Calculated properties

With r2SCAN+rVV10, we obtain for Pb2 Sb1 Te2 (R-3m) (spin-restricted) a volume of 33 Å³/atom.
Calculations on Bi1 Li1 O2 (Ibam) with r2SCAN+D3 yield a volume of 14 Å³/atom. Experiment gives it a volume of 14.51 Å³/atom (diffraction).